{"formula": "Co2Al5", "sg": "P63/mmc", "xc": "r²SCAN", "volume [Å3/atom]": 13, "experiment": "volume 13.67 Å³/atom (diffraction)"}
{"formula": "Zn2Ca", "sg": "#74", "xc": "r2SCAN, at 300 K with vibrations", "volume [Å3/atom]": 21}
{"formula": "MoPt2-type Pt2V", "xc": "RPBE", "volume [Å3/atom]": 15, "experiment": "volume 14.39 Å³/atom (diffraction)"}
{"formula": "wulfenite (lead molybdate)", "xc": "SCAN", "volume [Å3/atom]": 15, "experiment": "volume 14.90 Å³/atom (diffraction)"}
{"formula": "Heusler GaNbNi2", "xc": "r²SCAN", "volume [Å3/atom]": 13}
{"formula": "BiCu3O2(SeO3)2Cl", "sg": "Pmmn", "xc": "B3LYP", "volume [Å3/atom]": 16, "experiment": "volume 14.73 Å³/atom (diffraction)"}
{"formula": "olivine lithium manganese phosphate", "xc": "LDA", "volume [Å3/atom]": 10, "experiment": "volume 10.81 Å³/atom (diffraction)"}
{"formula": "tetragonal CeC2", "sg": "I4/mmm", "xc": "revPBE+D3", "volume [Å3/atom]": 14, "experiment": "volume 16.21 Å³/atom (diffraction)"}